- Mg4La3Sr in P4/mmm, No. 123: HISS density of states within about 0.2 eV of the Fermi energy 0.936 states/eV per atom
- γ′-Ni3Al in Pm-3m, -2% biaxial strain in the (001) plane: OFR2 density of states within about 0.2 eV of the Fermi energy 0.728 states/eV per atom, mean carrier speed at the Fermi energy 2.696 10⁵ m/s, spin polarisation in the vicinity of the Fermi level -52.14 %, largest on-site spin moment 0.281 μ_B [experiment: unstrained Ni3Al (cubic Cu3Au type (L1_2), Pm-3m): ordered moment 0.075 μB (for Ni, magnetisation)]